{"formula": "CuCd2InSe4", "sg": "#121", "expt.": "CuCd2InSe4 (alloy, F-43m): band gap 1.05 eV", "xc": "hybrid DFT (HSE06)", "computed bandgap [eV]": 1.04}
{"formula": "Sr4Dy2NiGa2O11", "sg": "#12", "xc": "DFT (r2SCAN)", "remark": "4f levels left out", "computed bandgap [eV]": 1.89}
{"formula": "titanium(IV) oxide", "sg": "#227", "expt.": "TiO2 (anatase, I41/amd): band gap 3.2 eV (bulk)", "xc": "DD-RSH-CAM", "computed bandgap [eV]": 8.01}
{"formula": "KSrTiTaO6", "sg": "#99", "xc": "hybrid DFT (HSE06)", "computed bandgap [eV]": 3.03}
{"formula": "Cs2Li2TiO4", "sg": "P-1", "xc": "hybrid DFT (HSE06)", "computed bandgap [eV]": 5.50}
{"formula": "Ca2OBr2", "sg": "#72", "xc": "G0W0 with spin-orbit coupling", "computed bandgap [eV]": 6.16}
{"formula": "HgAlSi5As3", "sg": "#1", "xc": "G0W0 with spin-orbit coupling", "computed bandgap [eV]": 1.51}
{"formula": "ZnAl2GeN4", "sg": "#31", "xc": "evGW0", "computed bandgap [eV]": 5.09}